Compound  Space group  Case  Theory  Remark  Result  lab value
Hf3MnN  Cmcm  -  PET-OMat-S (machine-learned potential)  -  V/N 15.7 Å3/atom  -
tetragonal MnAlSi  #107  -  rVV10  without LO-TO splitting  highest Γ-point phonon frequency 483 cm-1  -
rhombohedral MgCd4S3Se2  #160  -  DFT (PBEsol)  -  C13 39.74 GPa; C33 89.72 GPa; C44 14.37 GPa; VRH Poisson's ratio 0.365; aggregate compressional wave velocity VP 4.073 km s⁻¹; shear sound speed (polycrystalline) 1.877 km s⁻¹  -
monoclinic Cd3SSe2  #9  (010) face, slab thickness = 6.4 Å  DFT (PBEsol)  -  E_vac − E_VBM 5.65 eV  -
monoclinic Hf2NbWC4  #12  (010) face, slab thickness = 4.7 Å  DFT (PBEsol)  -  near-Fermi-level density of states (DOS, window half-width ≈ 0.2 eV) 0.510 states/eV per atom  -
orthorhombic HgP2  #33  (100) face, slab thickness = 14.7 Å  GAM  -  computed energy gap 1.39 eV  -
monoclinic Rb2Li2Zn2Te3S  #5  -  HSE06 hybrid DFT  -  CBM effective mass 0.21 m₀  -
tetragonal GeC3  #115  -  DFT (PBEsol)  -  bulk modulus B0 272 GPa  -
orthorhombic MnFeCo20Ni2  #38  -  BEEF-vdW  doubtful: it includes the strain energy of another functional's geometry  ΔEf 0.06 eV atom⁻¹  -
monoclinic AcHO2  #11  (100) face, slab thickness = 13.0 Å  DFT (PBEsol)  -  E_vac − E_VBM 4.47 eV  -
orthorhombic BiPO4  #63  Se_O (site 2 of 2), with 12.5% selenium  HSE06 hybrid DFT  -  computed largest energy gap near the Fermi level 3.829 eV; computed ε(lowest unoccupied) − ε(highest occupied) 3.829 eV  undoped BiPO4 (P21/c): band gap 3.92 eV (powder, diffuse reflectance)
orthorhombic Ir3B2  #43  neutral N_i, B-rich limit, 30-atom supercell  DFT (PBEsol)  -  energy of formation 2.80 eV  -
trigonal Mg6Ir2Ag  #164  -  HSE06 hybrid DFT  -  near-Fermi-level density of states (DOS, window half-width ≈ 0.2 eV) 0.367 states/eV per atom  -
orthorhombic RuAgAuO5  #44  -  PBEsol+DMFT  -  maximum dynamically screened moment of a d shell in the paramagnetic state 0.006 μ_B; maximum instantaneous local moment of a d shell 1.509 μ_B  -
tetragonal LaYMn4Si4  #123  -  r2SCAN meta-GGA  -  lattice parameter a 3.934 angstrom; lattice parameter c 10.73 angstrom  -
cubic BeO  #223  neutral V_O, O-rich limit, 48-atom supercell  MACE-MPA-0 (machine-learned potential)  -  energy of formation 7.96 eV  -
tetragonal CrAl2  #141  -  DFT (PBEsol)  -  shear sound speed (polycrystalline) 4.287 km s⁻¹; elastic Debye temperature θD 586.0 K  -
orthorhombic Mg5Sc6Al  #65  Ag_Mg (next to 6 Mg and 8 Sc), on 1 of 15 sublattice sites  r2SCAN+D3(BJ)  -  energy of substitution -0.31 eV  -
TaIrSi  Pnma  Ag substituting for Ir, 12.5% Ag  HSE06 hybrid DFT  -  near-Fermi-level density of states (DOS, window half-width ≈ 0.4 eV) 0.243 states/eV per atom  -
rhombohedral InGa3PAs3  #160  (11-20) face, slab thickness = 4.0 Å  HSEsol+SOC  -  computed smallest valence-to-conduction band gap at the same k-point 2.429 eV  -
tetragonal CaCu4Si3  #123  Sb_Si (5-fold site), on 1 of 12 sublattice sites  DFT (PBEsol)  -  near-Fermi-level density of states (DOS, window half-width ≈ 0.4 eV) 0.343 states/eV per atom  -
Cu2GeSe3  Cmc21  (100) surface, 11.7 Å film  PBEsol+D3(BJ)  -  conduction band minimum below the vacuum level 4.33 eV  -
tetragonal Sr2Zn3Ga4Si  #115  -  r2SCAN meta-GGA  -  near-Fermi-level density of states (DOS, window half-width ≈ 0.4 eV) 0.304 states/eV per atom  -
Sr2PdAg  P4/mmm  (110) surface, 5.3 Å film  HSE06 hybrid DFT  doubtful  near-Fermi-level density of states (DOS, window half-width ≈ 0.2 eV) 0.411 states/eV per atom  -
Hf6ZrTi2  P6/mmm  (10-10) surface, 12.6 Å film  r2SCAN meta-GGA  -  near-Fermi-level density of states (DOS, window half-width ≈ 0.2 eV) 1.112 states/eV per atom  -
tetragonal YCoAl5  #123  -  HSE06 hybrid DFT  -  near-Fermi-level density of states (DOS, window half-width ≈ 0.4 eV) 0.241 states/eV per atom  -
rhombohedral Sc4IrCo2  #166  neutral V_Co, 28-atom host supercell, chemical potentials taken from the elemental phases  TM  doubtful: it includes the strain energy of another functional's geometry  energy of formation 0.84 eV  -
hexagonal BaTlSb  #186  (10-10) face, slab thickness = 12.6 Å  WC  -  computed smallest valence-to-conduction band gap at the same k-point 0.561 eV  -
rhombohedral Ga6AlN3P4  #160  neutral N_P (site 2 of 4), 56-atom supercell  HSE06 hybrid DFT  -  computed ε(lowest unoccupied) − ε(highest occupied) 0.000 eV  -
MnVSb2O8  Cmmm  -  DFT (PBEsol)  -  computed energy gap 0.00 eV  -
rhombohedral TiCuAl5  #160  Mn_Ti, on 1 of 4 sublattice sites  DFT (PBEsol)  -  lattice parameter a 2.801 angstrom; lattice parameter c 47.02 angstrom; avg. dopant–NN distance (12 neighbors) 2.733 angstrom; ΔV_atom/V_atom -1.501 %  -
monoclinic Ba3CaSn2Sb4  #5  -  DFT (PBEsol)  -  computed energy gap 0.00 eV  -